Calculated properties

formula, symmetry, system, functional, remark, result, experimental value
Al₂La₆O, Fm-3m, "ε_[110] = +0.75%, uniaxial", PBEsol, without LO-TO splitting, top zone-centre optical mode 281 cm-1, -
MoTaW₂, Immm, at 16 GPa, r2SCAN, -, calculated E_gap 0.0 eV, -
Ag₂KRbSe₂, P4mm, -, r2SCAN, doubtful, average ε_∞ 5.474; mean long-wavelength refractive index 2.340, -
Ge₇S₅Se₂, R-3m, -, PET-OMAD-S (machine-learned potential), -, atomic volume 20 A^3/atom, -
CuLa₂LiO₂Se₂, P-4m2, -, r2SCAN, without LO-TO splitting, top zone-centre optical mode 458 cm-1, -
Co₂Ni, P-3m1, -, r2SCAN, -, atomic volume 11 A^3/atom, -
LuBi3O4Br4, I4mm, -, r2SCAN+D3(BJ), -, formation energy from the elements -1.8 eV per atom, -
GePdZr, P6₃mc, -, PBEsol, -, formation energy from the elements -0.9 eV per atom, -
AgO₂Sc, R-3m, -, PBEsol, -, N(E) within ~0.2 eV of E_F 0.899 states/eV per atom; average v_F 1.842 10⁵ m/s, -
Ga4AlN2As3, R3m, +1% biaxial strain in the (0001) plane, HSE06, -, atomic volume 18 A^3/atom, -
CaLi₂S₄Si, I-42m, -, optB86b-vdW, -, atomic volume 19 A^3/atom, -
Ag₂CuGeTe₄, I-42m, -, PBEsol, -, softest optical mode frequency at q = 0 (negative if unstable) 45.55 cm-1, -
As₄Ga₃In₄P₃, R3m, "ε_[0001] = +3%, uniaxial", PBE0, -, calculated E_gap 1.1 eV, -
CsNa2BiBr6, R3, -, HSE06, -, calculated E_gap 4.4 eV, -
Al₂AsIn₂N₃, Cm, -, HSE06, -, calculated E_gap 0.0 eV, -
AlB2-type scandium diboride, P6/mmm, "ε_[0001] = +1.5%, uniaxial", SevenNet-0 (machine-learned potential), without LO-TO splitting, top zone-centre optical mode 590 cm-1, -
Ti₃N₄ (titanium(IV) nitride), R-3m, -, r2SCAN, -, mass per unit volume 4.781 g cm⁻³; mean nearest-neighbour distance 1.992 angstrom; unit-cell edge length a 3.156 angstrom; unit-cell edge length c 24.11 angstrom; Ti-site bond distance averaged over the first neighbor shell 2.036 angstrom, -
Y4GaN5, Immm, -, PBEsol, doubtful, average ε_∞ 10.84; mean long-wavelength refractive index 3.293, -
Bi₂Br₂CaCdS₄, C2/m, -, MS-B86bl, -, atomic volume 28 A^3/atom, -
zinc-blende beryllium sulphide, F-43m, (001) plane strained biaxially by +1.5%, r2SCAN, -, mass per unit volume 2.317 g cm⁻³; mean nearest-neighbour distance 2.123 angstrom; d_min(Be–first shell) 2.123 angstrom; largest Be–ligand distance in the first coordination shell 2.123 angstrom; ε_zz (z normal to the (001) plane) -1.201 %, "unstrained BeS (ZnS type, F-43m): density = 2.36 g/cm³"
chalcopyrite copper gallium selenide, -, at 4 GPa, r2SCAN, -, volumetric strain -4.937 %, -
hexagonal yttria, P-3m1, -, PBEsol, without LO-TO splitting, top zone-centre optical mode 503 cm-1, "Y2O3 (Ia-3): highest zone-centre phonon = 592 cm⁻¹ (powder, Raman)"
Li₂O₄SrTi, I-42m, -, BEEF-vdW, -, atomic volume 13 A^3/atom, -
Ag₂CdGeSe₂Te₂, C2, (100) plane strained biaxially by +1.5%, PET-OMAD-S (machine-learned potential), -, strain energy E_s 1.575 meV/atom; mean in-plane normal stress in the tension-positive convention 0.559 GPa, -